Q: What does TPSS give for PbSSeSn in No. 6?
A: The calculated bandgap is 0.69 eV.

Q: What does DFT (LDA) give for O2PbZn in No. 99 (at 6 GPa)?
A: The calculated bandgap is 1.09 eV.

Q: What does HSEsol give for Hf3Se2SnTe6 in No. 156?
A: The calculated bandgap is 0.00 eV.

Q: What does DFT-PBE give for As2Co2IrNi in No. 189 (+2% biaxial strain in the (0001) plane, other dimensions held)?
A: The calculated bandgap is 0.00 eV.

Task: estimate the r²SCAN+rVV10 result for AlB3As4 in P-6m2.
Answer: calculated bandgap 0.52 eV

Task: estimate the GW (G0W0 from PBE) result for NaBiTi2O6 in Cmm2 (at 4 GPa).
Answer: calculated bandgap 3.93 eV
Measurements on NaBiTi2O6 (alloy, R3c) at ambient pressure find a band gap of 3.26 eV (diffuse reflectance).

Q: What does HSE06@PBE give for a two-dimensional crystal of BiSb3Te6?
A: The calculated bandgap is 1.11 eV.

Q: What does MS2 give for yttria in No. 167?
A: The calculated bandgap is 4.74 eV.
As measured, Y2O3 (cubic, Ia-3) has a band gap of 5.6 eV.

Task: estimate the HSE06@PBE result for ordered In0.5Al0.5N in No. 156 (+2% biaxial strain in the (11-20) plane, other dimensions held).
Answer: calculated bandgap 1.78 eV
When In0.5Al0.5N (alloy, wurtzite, P63mc) is measured, the optical gap is 2.56 eV (film, sputtered on sapphire, degenerate n-type 10^20-10^21 cm-3, Burstein-Moss shifted).

Task: estimate the r²SCAN+rVV10 result for N2NbTi in No. 187.
Answer: calculated bandgap 0.00 eV

Q: What does GW (G0W0 from PBE) give for ZnO in P42/mnm (+3% biaxial strain in the (001) plane)?
A: The calculated bandgap is 1.70 eV.
In experiments on unstrained ZnO (phase not stated), the band gap is 3.4 eV (Zn-excess phosphor).

Q: What does DFT (LDA) give for silver lanthanum tungstate in No. 12?
A: The calculated bandgap is 2.68 eV.

Q: What does WC give for O6PbSnSr2 in No. 12?
A: The calculated bandgap is 0.81 eV.

Task: estimate the PBE+D3(BJ) result for GeTeZr in No. 129 (-2.4% uniaxial strain along [001]).
Answer: calculated bandgap 0.00 eV
When unstrained GeTeZr (tetragonal ZrSiS-type (PbFCl-type), P4/nmm) is measured, the band gap is 0 eV (metallic, no gap).

Task: estimate the RPBE result for Al2AsGa4P5 in No. 8 (-2% biaxial strain in the (001) plane).
Answer: calculated bandgap 1.26 eV

Q: What does r²SCANh give for ordered Ba0.5Ca0.5TiO3 in No. 123 (+2% uniaxial strain along [001], other dimensions held)?
A: The calculated bandgap is 2.99 eV.